With PBEsol, we obtain for K2NiF4-type Sr2CrO4 (under 6 GPa) a unit cell dimension a of 3.709 Å, a c-axis lattice parameter of 12.38 Å, a density ρ of 5.678 g/cm3, an avg. NN distance r_NN of 2.046 Å and an average of the 6 shortest interatomic distances from the Cr site of 1.889 Å. Experimentally, Sr2CrO4 (I4/mmm) at ambient pressure has a = 3.819, c = 12.505 Å (powder XRD).

With r2SCAN, we obtain for Mg2ZnO3 (space group P-3m1) (+0.8% uniaxial strain along [0001]) a unit cell dimension a of 2.987 Å, a c-axis lattice parameter of 7.364 Å, a density ρ of 4.728 g/cm3, an avg. NN distance r_NN of 2.107 Å, a shortest O–neighbor distance in the first coordination shell of 2.098 Å and a longest O–neighbour distance in the first coordination sphere of 2.139 Å.

With r²SCAN+D3(BJ), we obtain for 1T-TiSe2 (space group P-3m1) (-2% biaxial strain in the (0001) plane) a unit cell dimension a of 3.464 Å, a c-axis lattice parameter of 6.111 Å, a density ρ of 5.381 g/cm3, an avg. NN distance r_NN of 2.531 Å, a shortest Ti–neighbor distance in the first coordination shell of 2.531 Å and a longest Ti–neighbour distance in the first coordination sphere of 2.531 Å. In experiments on unstrained TiSe2 (1T high-temperature phase, P-3m1), a = 3.539, c = 6.008 Å (single crystal, 300 K, synchrotron single-crystal XRD). In experiments on unstrained TiSe2 (hexagonal, P-3m1), the density is 5.26 g/cm³.

With PBEsol, we obtain for MoCuAl (space group #74) (under 12 GPa) a unit cell dimension a of 4.672 Å, a cell parameter along the b axis of 4.660 Å, a c-axis lattice parameter of 7.649 Å, a density ρ of 7.439 g/cm3, an avg. NN distance r_NN of 2.465 Å and an average of the 6 shortest interatomic distances from the Mo site of 2.460 Å.

With PBE+D3(BJ), we obtain for gamma-InSe (space group R3m) a unit cell dimension a of 4.038 Å, a c-axis lattice parameter of 24.92 Å, a density ρ of 5.487 g/cm3, an avg. NN distance r_NN of 2.662 Å, a shortest In–neighbor distance in the first coordination shell of 2.662 Å and a longest In–neighbour distance in the first coordination sphere of 2.793 Å. When InSe (R3m) is measured, a = 4, c = 24.946 Å (γ-3R, single crystal) and the density is 5.53 g/cm³ (rhombohedral).

With PBE+D3(BJ), we obtain for HfSnS4 (space group C2/m) (-2.4% uniaxial strain along [001]) a unit cell dimension a of 13.09 Å, a cell parameter along the b axis of 3.643 Å, a c-axis lattice parameter of 6.206 Å, a density ρ of 5.346 g/cm3, an avg. NN distance r_NN of 2.551 Å and a shortest Hf–neighbor distance in the first coordination shell of 2.539 Å.

With PBEsol, we obtain for La2PdNiGa4 (space group #38) (+0.5% axial strain in the [010] direction) a unit cell dimension a of 4.215 Å, a cell parameter along the b axis of 4.253 Å, a c-axis lattice parameter of 17.84 Å, a density ρ of 7.495 g/cm3, an avg. NN distance r_NN of 2.630 Å and a shortest La–neighbor distance in the first coordination shell of 3.203 Å.

Calculations on Nb2CN (space group #156) with PBE yield a unit cell dimension a of 3.312 Å, a c-axis lattice parameter of 5.776 Å, a density ρ of 6.412 g/cm3 and an avg. NN distance r_NN of 2.034 Å.

Calculations on ordered Si2.5Ge0.5C2 (space group #160) with rev-vdW-DF2 yield a unit cell dimension a of 2.895 Å, a c-axis lattice parameter of 51.38 Å, a density ρ of 3.489 g/cm3 and an avg. NN distance r_NN of 1.901 Å.

Calculations on YInSc2O6 (space group #155) (under 16 GPa) with PBEsol yield a unit cell dimension a of 5.454 Å, a c-axis lattice parameter of 13.05 Å, a density ρ of 5.774 g/cm3, an avg. NN distance r_NN of 2.025 Å, a shortest Y–neighbor distance in the first coordination shell of 2.110 Å and a longest Y–neighbour distance in the first coordination sphere of 2.110 Å.

Calculations on TaVRu2 (space group #123) (biaxial ε_∥ = -1.5%, (001) plane) with r2SCAN yield a unit cell dimension a of 2.899 Å, a c-axis lattice parameter of 6.853 Å, a density ρ of 12.51 g/cm3, an avg. NN distance r_NN of 2.605 Å, a shortest Ru–neighbor distance in the first coordination shell of 2.532 Å and a longest Ru–neighbour distance in the first coordination sphere of 2.973 Å.

Calculations on Cd3ZnSeTe3 (space group #160) (under 0.5 GPa) with r2SCAN yield a unit cell dimension a of 4.463 Å, a c-axis lattice parameter of 43.94 Å, a density ρ of 5.681 g/cm3, an avg. NN distance r_NN of 2.692 Å, a shortest Te–neighbor distance in the first coordination shell of 2.638 Å and a longest Te–neighbour distance in the first coordination sphere of 2.832 Å.